DFT results

PET-MAD-S 1.6 (machine-learned potential) run on Ti2NbB2 [#127] (remark: without LO-TO splitting) finished: highest-frequency Γ mode without LO–TO splitting = 725 1/cm
PBEsol run on Be2Mg2Se3Te [R3m], -1% uniaxial strain along [1-100] (remark: without LO-TO splitting) finished: highest-frequency Γ mode without LO–TO splitting = 545 1/cm
PET-OMAD-S (machine-learned potential) run on Hg7S2Se3Te2 [#160], on the lattice of Cd7S2Se3Te2 (remark: without LO-TO splitting) finished: highest-frequency Γ mode without LO–TO splitting = 263 1/cm
rVV10 run on NbPtMo2Se8 [#25] (remark: without LO-TO splitting) finished: highest-frequency Γ mode without LO–TO splitting = 291 1/cm
PET-OMat-S (machine-learned potential) run on ZrTiNi [#129] (remark: without LO-TO splitting) finished: highest-frequency Γ mode without LO–TO splitting = 284 1/cm
PBEsol+D3 run on AuInI4 [I-4] (remark: without LO-TO splitting) finished: highest-frequency Γ mode without LO–TO splitting = 182 1/cm
PBEsol run on ordered MgSnS0.5Se1.5 [#25] (remark: without LO-TO splitting) finished: highest-frequency Γ mode without LO–TO splitting = 236 1/cm
HSE12s run on Co2AlSi2 [#164], -0.75% biaxial strain in the (10-10) plane (remark: without LO-TO splitting) finished: highest-frequency Γ mode without LO–TO splitting = 459 1/cm
CHGNet 0.3.0 (machine-learned potential) run on Cu2In [#15], +1.2% biaxial strain in the (010) plane (remark: without LO-TO splitting) finished: highest-frequency Γ mode without LO–TO splitting = 158 1/cm
MACE-MPA-0 (machine-learned potential) run on anti-Ruddlesden-Popper Sr4Sb2O [#139] (remark: without LO-TO splitting) finished: highest-frequency Γ mode without LO–TO splitting = 258 1/cm
r2SCAN run on AgSO4 [#82] (remark: without LO-TO splitting) finished: highest-frequency Γ mode without LO–TO splitting = 1037 1/cm [observed: AgSO4 (beta, monoclinic CuSO4-related, P21/c): highest zone-centre phonon 1184 cm⁻¹ (powder, Raman spectroscopy)]
r2SCAN run on KSe [P63/mmc], on the lattice of KTe (remark: without LO-TO splitting) finished: highest-frequency Γ mode without LO–TO splitting = 249 1/cm
SevenNet-0+D3(BJ) (machine-learned potential) run on LaYTa2O8 [#3] (remark: without LO-TO splitting) finished: highest-frequency Γ mode without LO–TO splitting = 780 1/cm
PBEsol run on LaSc3 [P-6m2] (remark: without LO-TO splitting) finished: highest-frequency Γ mode without LO–TO splitting = 213 1/cm
PET-OMat-S (machine-learned potential) run on TaNb3Mo4 [Pmmm] (remark: without LO-TO splitting) finished: highest-frequency Γ mode without LO–TO splitting = 247 1/cm
SevenNet-0 (machine-learned potential) run on CuTeF6 [#225] (remark: without LO-TO splitting) finished: highest-frequency Γ mode without LO–TO splitting = 443 1/cm